How well do first-principles methods describe Tutton salt Rb2Zn(SeO4)2·6H2O?

Volume
- experiment: 11.69 Å³/atom (293 K, diffraction)
- calculated, DFT-r2SCAN: 11.59 Å³/atom